Q: What does r²SCAN+rVV10 give for AlRb3P2 (Ibam, no. 72)?
A: The volume is 31.2 Å³/atom.

Task: estimate the DFT-r2SCAN result for InFeCu2Se4 (I-42m, no. 121).
Answer: electron density-of-states effective mass 2.7 m₀, electron effective density of states (Nc) at 300 K 1.1e+20 per cm³, energy separation to the next conduction band of the same spin 0.03 eV, hole effective mass mh* 1.1 m₀, density-of-states mass md* for holes 1.5 m₀ and Nv at 300 K 4.4e+19 per cm³

Q: What does DFT-r2SCAN give for zircon (ZrSiO4)?
A: The in-plane (ab) electron effective mass is 2.5 m₀ and the electron m* (∥ c) is 11 m₀.

Q: What does r²SCAN+rVV10 give for orthorhombic GeTe?
A: The shear modulus is 31.8 GPa, the Young's modulus E is 69.6 GPa, the transverse contraction ratio is 0.09, the ρ is 6.22 g/cc, the inverse volume compressibility is 25.9 GPa and the universal anisotropic index is 1.6.
In experiments on GeTe (R3m), the shear modulus is 20 GPa (resonant ultrasound spectroscopy at room temperature), the Young's modulus is 50.9 GPa (resonant ultrasound spectroscopy at room temperature) and the bulk modulus is 49.9 GPa. In experiments on GeTe (rhombohedral, R3m), the Poisson's ratio is 0.25 (ceramic, 300 K, derived from ultrasonic sound velocities). In experiments on GeTe (rhombohedral, low-temperature, R3m), the density is 6.2 g/cm³ (experimental density).

Task: estimate the DFT-r2SCAN result for Pd6WV (P-6m2, no. 187).
Answer: bulk modulus K 210 GPa

Task: estimate the DFT-r2SCAN result for Ti4CNS2 (P-3m1).
Answer: PDOS(EF) of titanium 3d orbitals per eV per atom of Ti 0.75, PDOS(EF) of carbon 2p orbitals per eV per atom of C 0.048, PDOS(EF) of nitrogen 2p orbitals per eV per atom of N 0.042 and PDOS(EF) of sulfur 3p orbitals per eV per atom of S 0.071

Q: What does DFT-r2SCAN give for Fe4Ti3As4 (Pm, no. 6)?
A: The PDOS(EF) of titanium 3d orbitals per eV per atom of Ti is 0.63, the PDOS(EF) of iron 3d orbitals per eV per atom of Fe is 0.48, the PDOS(EF) of arsenic 4s orbitals per eV per atom of As is 0.007 and the PDOS(EF) of arsenic 4p orbitals per eV per atom of As is 0.085.

Task: estimate the DFT-r2SCAN result for Bi2Pd9Fe (P4/mmm, no. 123).
Answer: principal EFG component Vzz at the Fe site -1.03 ×10²¹ V/m², (Vxx − Vyy)/Vzz at the Fe site 0.00, principal EFG component Vzz at the Bi site 3.55 ×10²¹ V/m², (Vxx − Vyy)/Vzz at the Bi site 0.00, unsigned quadrupole coupling constant (QCC) of Bi 36.2 MHz and highest NQR transition frequency for Bi 6.04 MHz

Task: estimate the DFT-r2SCAN result for Rh7Ru5 (Cmmm, no. 65).
Answer: ε2^inter(0.5 eV) 293, ε2^inter(0.75 eV) 125, ε2^inter(1 eV) 79, ε2^inter(1.25 eV) 65, ε2^inter(1.5 eV) 57 and ε2^inter(2 eV) 39

Task: estimate the DFT-r2SCAN result for Zr4Co2N (Fd-3m).
Answer: PDOS(EF) of zirconium 4d orbitals per eV per atom of Zr 0.48, PDOS(EF) of cobalt 3d orbitals per eV per atom of Co 0.60 and PDOS(EF) of nitrogen 2p orbitals per eV per atom of N 0.042

Task: estimate the r²SCAN+rVV10 result for C10H18O4Pb (P-1, no. 2).
Answer: volume 8.8 Å³/atom

Q: What does r²SCAN+rVV10 give for Y4InSe3 (Cmmm)?
A: The real part of the dielectric function at 633 nm is 0.71 and the imaginary part of the relative permittivity at 633 nm is 10.

Task: estimate the r²SCAN+U result for Mg3VO4 (P2/c).
Answer: electron effective mass along a direction 30° from [100] 0.38 m₀, electron effective mass along b 0.39 m₀ and electron effective mass me* at 30° from the (001) normal 0.39 m₀

Q: What does r²SCAN+rVV10 give for CdTl2KCl5 (Immm, no. 71)?
A: The average atomic basin volume of potassium from Bader analysis is 24.8 Å^3, the average atomic basin volume of thallium from Bader analysis is 32.5 Å^3, the average atomic basin volume of cadmium from Bader analysis is 14.9 Å^3 and the average atomic basin volume of chlorine from Bader analysis is 32.2 Å^3.

Task: estimate the DFT-r2SCAN result for Mg2PdIn5 (Cmcm).
Answer: unsigned quadrupole coupling constant (QCC) of Pd 50.7 MHz and highest NQR transition frequency for Pd 14.1 MHz

Task: estimate the DFT-r2SCAN result for CmTaO4 (C2/c).
Answer: mh at 6° to the (001) plane normal 11 m₀, effective hole mass parallel to b 31 m₀ and valence-band hole effective mass at an angle of 6° to a 35 m₀

Q: What does r²SCAN+rVV10 give for TaTe2 (Fmm2, no. 42)?
A: The principal EFG component Vzz at the Ta site is -20.0 ×10²¹ V/m², the (Vxx − Vyy)/Vzz at the Ta site is 0.07, the unsigned quadrupole coupling constant (QCC) of Ta is 1532 MHz, the highest NQR transition frequency for Ta is 328 MHz, the principal EFG component Vzz at the Te site is -11.8 ×10²¹ V/m² and the (Vxx − Vyy)/Vzz at the Te site is 0.08.

Q: What does r²SCAN+rVV10 give for ReTe2 (P-1, no. 2)?
A: The bulk modulus K is 44 GPa.

Task: estimate the r²SCAN+U result for CaNi2O5 (Pmmn, no. 59).
Answer: principal EFG component Vzz at the Ca site 5.32 ×10²¹ V/m², (Vxx − Vyy)/Vzz at the Ca site 0.75, unsigned quadrupole coupling constant (QCC) of Ca 5.25 MHz, highest NQR transition frequency for Ca 1.06 MHz, principal EFG component Vzz at the Ni site 0.97 ×10²¹ V/m² and (Vxx − Vyy)/Vzz at the Ni site 0.13

Task: estimate the DFT-r2SCAN result for Zn4NbZr3 (P4/mmm, no. 123).
Answer: N(EF) 0.31 per eV per atom

Task: estimate the r²SCAN+rVV10 result for C36H36Fe2O2S2Sn (P1, no. 1).
Answer: conduction-band effective mass 15.00 m₀

Q: What does r²SCAN+U give for beta-MnO2 (P4_2/mnm, no. 136)?
A: The shear modulus is 118 GPa, the Young's modulus E is 305 GPa, the transverse contraction ratio is 0.30, the ρ is 5.21 g/cc, the inverse volume compressibility is 249 GPa and the universal anisotropic index is 4.3.
In experiments on it, the density is 5.203 g/cm³ (pyrolusite, X-ray) and the bulk modulus is 260 GPa (pyrolusite, isothermal).

Task: estimate the r²SCAN+U result for NiTi2(PO4)3 (R-3c).
Answer: shear modulus 63.6 GPa, Young's modulus E 167 GPa, transverse contraction ratio 0.31, ρ 3.35 g/cc, inverse volume compressibility 145 GPa and universal anisotropic index 0.08

Task: estimate the r²SCAN+rVV10 result for La4SiAs2S (P2/m, no. 10).
Answer: ε2^inter(0.5 eV) 24, ε2^inter(0.75 eV) 19, ε2^inter(1 eV) 12, ε2^inter(1.25 eV) 10, ε2^inter(1.5 eV) 9.1 and ε2^inter(2 eV) 7.8